| formula | symmetry | system | functional | remark | atomic volume [Å3/atom] | measured |
|---|---|---|---|---|---|---|
| CaScCu2Ge2 | P-3m1 | - | PBEsol | - | 17.7 | - |
| zinc(II) oxide | F-43m | under uniaxial strain of -1.2% in the [001] direction | PET-OMAD-S (machine-learned potential) | - | 11.8 | unstrained ZnO (P63mc): volume 11.90 Å³/atom (298 K, diffraction) |
| tantalum diarsenide | C2/m | - | mBEEF | - | 17.5 | - |
| ScPt2Cu | I4/mmm | - | vdW-DF3-opt2 | - | 15.2 | - |
| ZrTiO4 | Pc | - | HSE06 | - | 10.9 | - |
| Mo2Si3C5 | R3m | - | HSE12 | - | 11.1 | - |
| WPtCu | P4/nmm | (110) plane strained biaxially by +1% | r²SCAN | - | 14.3 | - |
| RbNaS | P4/nmm | +0.5% uniaxial strain along [001] | PBEsol | - | 27.2 | unstrained RbNaS (P4/nmm): volume 27.78 Å³/atom (diffraction) |
| cobalt monosilicide | Pnma | (001) plane strained biaxially by -2.4% | GFN1-xTB (tight binding) | doubtful: it relaxed to a cell whose proportions differ from the given one's by over 8% | 12.3 | - |
| Sc2ZrGa | Pmm2 | - | r²SCAN | - | 21.2 | - |
| InAl2NP2 | Cm | - | PBEsol | - | 17.9 | - |
| VRu3 | P6_3/mmc | - | optB88-vdW | - | 13.8 | - |